DFT results

Crystal  Symmetry  Case  lab value  Theory  Remark  Result
AlPt8  P-31m, No. 162  neutral Pt monovacancy  -  r2SCAN  -  vacancy-induced change in total magnetic moment 0.00 μB
Te8V9  P3m1, No. 156  -  -  r2SCAN  -  ρ_calc 6.50 g/cm³; E_hull (compound itself excluded from the hull) 134 meV atom⁻¹; cohesive energy 4.01 eV/atom
Zr2TiO6  P42/mnm  -  -  r2SCAN  -  modulus of elasticity in shear 104 GPa; Young's modulus 270 GPa
SnTe32Zn31  P-43m, No. 215  -  -  the study of doping limits (r²SCAN+rVV10, against HSE06's band edges)  -  p-type dopability limit above the valence band edge -0.65 eV; n-type doping limit below the CBM 1.40 eV
Ta3NbNi2  Fmm2  (100) surface, no spin  -  r2SCAN  -  surface energy σ 2.9 J/m^2
Ba11Sb4Te5  Cc, No. 9  -  -  r²SCAN+rVV10  -  bulk modulus K 30 GPa
As8Bi23MoSeTe23  P1, No. 1  -  -  r²SCAN+rVV10  the magnetic order is undecided  maximum on-site magnetic moment 2.05 μB; magnetic polarization J 0.02 T; energetic preference for ferromagnetism over the lowest-lying alternative ordering -1 meV per magnetic atom
ReAlGe  Cmcm  -  -  r2SCAN  -  calculated Eg (direct) 0.53 eV
CdF6HgK2  P21/c, No. 14  H interstitial  -  the study of a defect in HSE06 (with r²SCAN+rVV10's lattice and size correction)  -  formation energy of interstitial H⁺ at the valence band maximum (HSE06, relative to H2 gas) -2.09 eV
La2Na2Th5  P-3m1, No. 164  -  -  r²SCAN+rVV10  -  bulk modulus K 31 GPa
AsGe8Sn  R-3m, No. 166  -  -  r²SCAN+rVV10  -  magnetization M 0.0 μB/atom
O35STa12Y4  Cm, No. 8  -  -  r²SCANh  -  calculated bandgap 2.9 eV
Na3Sr2TaO6  Fddd  -  -  HSE06  -  calculated Eg (direct) 5.45 eV; calculated energy gap including spin-orbit interaction 5.41 eV
Rb2Ta2WTeO12  C2/m  -  -  r2SCAN  -  mean atomic volume 15 A^3/atom
Ni2O7Y2  Fd-3m, No. 227  -  -  r²SCAN+U+rVV10  -  mean atomic volume 11 A^3/atom
Y2ScN3  P-3m1  -  -  r²SCANh  -  mean atomic volume 14 A^3/atom
Ba2Au2Ge  Immm  -  -  r2SCAN  -  ρ_calc 8.66 g/cm³; E_hull (compound itself excluded from the hull) 97 meV atom⁻¹; cohesive energy 3.64 eV/atom; DOS at EF 0.22 per eV per atom
α-Sr2VO4  I4/mmm  -  Sr2VO4 (I4/mmm): band gap 0.2 eV (film, optical conductivity)  r2SCAN  -  calculated bandgap 0.0 eV
Cu7O32PbW8  C2, No. 5  -  -  r²SCAN+U  -  formation energy from the elements -1.7 eV/atom
FePt4Rh  P2/m, No. 10  -  -  r2SCAN  -  modulus of elasticity in shear 84 GPa; Young's modulus 225 GPa
Na2Mg2Zr8In3N4  P3m1  -  -  PBEsol  -  magnetization M 0.0 μB/atom
VRuSi  Pnma  -  -  r2SCAN  -  magnetization M 0.0 μB/atom
Hf7O32WZr8  I-42m, No. 121  -  -  r2SCAN  the magnetic order is undecided  maximum on-site magnetic moment 0.92 μB; magnetic polarization J 0.04 T; energetic preference for ferromagnetism over the lowest-lying alternative ordering 0.0 meV per magnetic atom
CMn2 (111)  Pnnm, No. 58  -  -  r2SCAN  -  surface energy σ 2.1 J/m^2